Computed values

* LaYSc2O6 (space group P4/mmm): DFT-PBE calculated energy gap 2.57 eV
* hafnium tantalum telluride (HfTaTe₄) (space group P2/m): DFT-PBE density of states within about 0.2 eV of the Fermi energy 0.521 states/eV per atom
* Na₂Sb₂TeSe₃ (space group Pm), under biaxial strain of -1% in the (001) plane: DFT-PBEsol (remark: without LO-TO splitting) top zone-centre optical mode 191 1/cm
* Ga₂Al₂P₃As (space group Cm), +1% [001] uniaxial strain: PET-OMAD-S (machine-learned potential) energy relative to the unstrained structure 0.691 meV atom⁻¹, uniaxial stress σ (positive in tension) 1.082 GPa
* magnesium copper zinc oxide (Mg₂CuZnO₄) (space group P4/mmm): DFT (LDA) (remark: doubtful: it includes the strain energy of another functional's geometry) heat of formation -2.12 eV/atom
* FeRhPtAl intermetallic (space group Pmmm), +3% [010] uniaxial strain: DFT-PBEsol volume 13.6 Å^3/atom
* sodium chromium selenide (NaCrSe₂) (space group R-3m), -1.5% [1-100] uniaxial strain: DFT (LDA) largest single-site spin moment (m_max) 3.301 μB; vs expt.: unstrained NaCrSe2 (R-3m): ordered moment = 2.3 μB (for Cr, neutron diffraction)
* CsCl-type LiPb: PET-MAD-S 1.6 (machine-learned potential) relative energy vs. P-6m2 ordering -59.57 meV atom⁻¹
* CuIn₄AuSn₄ intermetallic (space group C2), under biaxial strain of +1.5% in the (001) plane: DFT-PBEsol (remark: doubtful: the k-mesh, or the interpolation on it, may be too coarse) density of states within about 0.2 eV of the Fermi energy 0.395 states/eV per atom
* Ir₄CoAl₃ intermetallic (space group P3m1): DFT-PBEsol density of states within about 0.2 eV of the Fermi energy 0.629 states/eV per atom, spin polarisation of the electronic states near the Fermi level -6.01 %, largest single-site spin moment (m_max) 0.990 μB
* molybdenum rhenium sulfide (MoReS₄) (space group P-6m2): DFT (LDA) density of states within about 0.2 eV of the Fermi energy 0.519 states/eV per atom
* MoTe₂ (molybdenum ditelluride), 2D slab, isotropic in-plane strain of +1.2%: DFT-PBE valence band maximum below the vacuum level 4.95 eV
* TaNb₂SbO₁₀ (space group Pm): DFT (r2SCAN) volume 13.8 Å^3/atom
* ZnTe (space group P63/mmc): hybrid DFT (HSE06) calculated energy gap 0.00 eV; vs expt.: ZnTe (F-43m): band gap = 2.39 eV (2 K)
* Pb₃CdSeTe₃ (space group Amm2), [010]–[100] shear strain: +1.2%: GFN1-xTB (tight binding) energy relative to the unstrained structure 0.169 meV atom⁻¹, shear stress σs 0.163 GPa
* vanadium tungsten nitride (V₂W₃N₅) (space group P-6m2), +1.2% [0001] uniaxial strain: vdW-DF-cx density of states within about 0.2 eV of the Fermi energy 0.369 states/eV per atom